| Crystal | Space group | Case | Method | Remark | Theoretical band gap [eV] | measured |
|---|---|---|---|---|---|---|
| Cd3PbS2Se2 | Pm, monoclinic | - | PBEsol+D3(BJ) | - | 0.7 | - |
| Hg2SSe | P3m1 | -3% biaxial strain in the (0001) plane | r²SCANh | doubtful: the k-mesh, or the interpolation on it, may be too coarse | 0.3 | - |
| PbSiC2 | P63mc, hexagonal | - | DFT-LDA | - | 0.7 | - |
| half-Heusler TiCoAs | - | under 10 GPa | GW (G₀W₀@PBE) | - | 1.6 | - |
| AgI | P63mc, hexagonal | input structure in space group P63mc | vdW-DF | - | 1.7 | AgI (cubic): band gap 2.8 eV |
| Co2PAs2Cl | P21, monoclinic | - | GGA-PBEsol | - | 0.0 | - |
| BiSbTe3 | R3m, rhombohedral | under 8 GPa | GGA-PBEsol | - | 0.0 | - |
| Sc2TaNbO8 | P2, monoclinic | - | r²SCANh | - | 5.0 | - |
| wurtzite BN | - | under uniaxial strain of +0.5% in the [0001] direction | PBE+D3(BJ) | - | 5.2 | unstrained BN (phase not stated): band gap 6.0 eV (indirect) |
| HfO2 | Pca21 | -3.6% biaxial strain in the (001) plane, other dimensions held | GGA-PBE | - | 4.6 | unstrained HfO2 (P21/c): band gap 5.9 eV |
| SnGeSi4N8 | Pm, monoclinic | (001) in-plane biaxial strain of -1.5% | HSE06@PBE | - | 4.1 | - |
| CaZn3O4 | Pm, monoclinic | - | GGA-PBEsol | - | 1.2 | - |
| TiSiO4 | F-43m, cubic | - | r²SCAN | - | 4.6 | - |
| SnGe3SSe3 | Pm, monoclinic | - | HSE06@PBE | - | 1.1 | - |
| FeSi-type RuSi | P213, cubic | - | PBEsol0 | doubtful: the step to a band edge, which was taken from another method's bands, may not hold here | 1.4 | band gap 0.31 eV (activated resistivity) |
| Bi4Te3SSe2 | Pm, monoclinic | - | HSE06@PBE | - | 0.9 | - |
| Bi4SeTe5 | - | freestanding sheet, +1.2% in-plane uniaxial strain perpendicular to the shortest lattice vector | HSE06@PBE | - | 1.2 | - |
| Hf3CN2 | C2/m, monoclinic | ordering with C2/m symmetry, 50% of pairs unlike | GGA-PBEsol | - | 0.0 | - |
| Sn2LaTaO6 | R-3, rhombohedral | - | PW91 | - | 2.3 | - |
| LaAgSeTe | R3m, rhombohedral | under 4 GPa | HSE06@PBE | doubtful: the cells may differ in a second way, such as a distortion that only some of them made, so their differences needn't come from the stated change | 1.7 | - |
| ScYAl2O6 | P-3m1, trigonal | (0001) in-plane biaxial strain of -1% | PBEsol0 | - | 6.2 | - |
| LaAgOS | P3m1, trigonal | - | GGA-PBE | - | 0.2 | - |
| Cd2STe | P3m1, trigonal | ordering with P3m1 symmetry, 25% of pairs unlike | r²SCAN | - | 0.5 | - |
| TaSe4 | P4/mcc | - | GGA-PBE | - | 0.0 | - |
| GaAlN2 | P3m1, trigonal | (0001) in-plane biaxial strain of +2.4% | revPBE+D3(BJ) | - | 2.6 | - |
| TaWS4 | - | freestanding sheet, uniaxial ε = +4.5% along the shortest lattice translation | GGA-PBEsol | - | 0.0 | - |
| Lu3NbO7 | Cmcm, orthorhombic | keeping the La3NbO7 lattice | HSE06@PBE | - | 4.7 | unstrained Lu3NbO7 (alloy, Fm-3m): band gap 3.8 eV (absorption edge in optical transmission) |
| CsCd4P3 | R-3m, rhombohedral | - | DFT-LDA | - | 0.0 | - |
| dyscrasite (Ag3Sb) | Pmm2, orthorhombic | under biaxial strain of +1% in the (001) plane, other dimensions fixed | GGA-PBEsol | - | 0.0 | unstrained Ag3Sb (phase not stated): band gap 0 eV (metallic, no gap) |
| TaNbCo6 | P4/mmm, tetragonal | under uniaxial strain of +2% in the [100] direction | GGA-PBEsol | - | 0.0 | - |
| LuGaO3 | P63/mmc | +1% biaxial strain in the (0001) plane, other dimensions held | GGA-PBEsol | - | 2.5 | - |
| RbCuAlN2 | P-4m2, tetragonal | under biaxial strain of +1.5% in the (001) plane, other dimensions fixed | GGA-PBEsol | - | 0.0 | - |